First-principles data

| formula | symmetry | system | functional | result | lab value |
|---|---|---|---|---|---|
| SmAcAl | Pnma | - | r2SCAN | volume per atom 32 Å³ per atom | - |
| chalcopyrite CuAlS2 | I-42d | - | HSE06 | calculated smallest direct gap 3.16 eV | band gap = 3.5 eV (optical absorption and thermoreflectance) |
| NaFeO2 | Ima2 | - | BEEF-vdW | calculated smallest direct gap 1.80 eV | - |
| Y2Fe3Ga3Se12 | P63 | - | r2SCAN | heat of formation -0.9 eV per atom | - |
| RbKBe2V2O8 | P-3m1 | - | r2SCAN+rVV10 | elastic shear modulus 23 GPa; modulus of elasticity in tension 59 GPa | - |
| Li2NiMoO4 | C2/c | - | r2SCAN+U | volume per atom 9 Å³ per atom | - |
| Ba2TiSnO6 | Fm-3m | - | HSEsol | calculated smallest direct gap 4.85 eV; calculated fundamental gap including spin–orbit effects 4.79 eV; ρ_calc 6.89 g/cm3; ΔE vs. competing phases -3 meV per atom | - |
| LiNiPd2 | P2/m | - | r2SCAN | maximum local moment m_max 0.92 Bohr magnetons; magnetization 0.00 T; spin polarization ratio at the Fermi energy (absolute value) 0.0 %; magnetic energy difference ΔE = E_other − EFM (lowest-energy other order) -6 meV per magnetic atom | - |
| HeCs2SiF6 | I4/mmm | - | r2SCAN0 | volume per atom 21 Å³ per atom | - |
| Pd2CuSn | Pmmn | - | r2SCAN | heat of formation -0.4 eV per atom | - |
| NaSbTeSe | R3m | - | r2SCAN+rVV10, harmonic | lowest Γ-point optical phonon frequency (r2SCAN, negative if imaginary) 61 1/cm; r2SCAN wavenumber of the highest optical mode at Γ excluding the non-analytical term 181 1/cm; r2SCAN frequency of the softest cell-doubling mode (imaginary shown as negative) 33 1/cm; largest imaginary phonon frequency (r2SCAN, given as negative, 0 if none) 0 1/cm; max. phonon freq. (r2SCAN) 196 1/cm; centre of gravity of the r²SCAN vibrational density of states 106 1/cm | - |
| MgSiO3 | R-3c | - | PBE | volume per atom 9 Å³ per atom | MgSiO3 (Pbca): volume = 10.41 Å³/atom (diffraction) |
| Mn2TaVO6 | Pc | - | r2SCAN | calculated E_gap 0.7 eV | - |
| alpha-Sr2VO4 | I4/mmm | - | r2SCAN | volume per atom 13 Å³ per atom | volume = 13.22 Å³/atom (diffraction) |
| Cd2AuGaO4 | C2/m | - | r2SCAN | volume per atom 13 Å³ per atom | - |
| ScMnCo2 | P4/mmm | - | r2SCAN | heat of formation -0.1 eV per atom | - |
| KCu2Cl3 | Cmcm | - | HSE06 | calculated E_gap 3.7 eV | - |
| CaZnF4 | P2/c | - | r2SCAN | volume per atom 12 Å³ per atom | CaZnF4 (I41/a): volume = 13.00 Å³/atom (diffraction) |
| MnVO3 | P1 | - | r2SCAN | ρ_calc 5.04 g/cm3; E_coh 5.65 eV per atom | - |
| PtSi2As2 | P21/c | - | r2SCAN+rVV10 | elastic shear modulus 48.4 GPa; modulus of elasticity in tension 129 GPa | - |
| TiNb4Si3 | I4/mcm | - | PBE | net magnetic moment μ 0.0 μ_B/atom | - |
| BeCrCl4 | P42/mcm | double counting: following, kelvin: 600 | PBEsol+DMFT at 600 K | magnetic-ion PDOS normalized to the total DOS at the poorer DMFT gap edge (0 when the gap is absent or determined by a wide band) 74 %; DMFT average long-lived local moment per Cr atom 4.0 Bohr magnetons | - |
| MgF2 | Pnma | - | PBE | volume per atom 12 Å³ per atom | MgF2 (P42/mnm): volume = 10.88 Å³/atom (diffraction) |
| Fe3Pt | R-3m | - | r2SCAN | maximum local moment m_max 3.03 Bohr magnetons; magnetization 2.04 T; spin polarization ratio at the Fermi energy (absolute value) 45 %; magnetic energy difference ΔE = E_other − EFM (lowest-energy other order) 171.4 meV per magnetic atom | Fe0.75Pt0.25 (Pm-3m): saturation moment per atom = 2.15 μB; Fe3Pt (Pm-3m): ordered moment = 2.7 μB (for Fe) |